Computed values

When CaF2 (Fm-3m) (started as fluorite) is calculated with r²SCAN (remark: without LO-TO splitting), the highest optical phonon frequency at Γ is 331 1/cm. Experiment gives CaF2 (Fm-3m) a highest zone-centre phonon of 320 cm⁻¹ (fluorite, Raman spectroscopy).

When Fe₃CoMn₂ (P4/mmm) (at a pressure of 10 GPa) is calculated with GGA-PBEsol (remark: doubtful), the spin polarization near the Fermi level is -10.06 % and the max. atomic spin moment ms is 1.383 Bohr magnetons.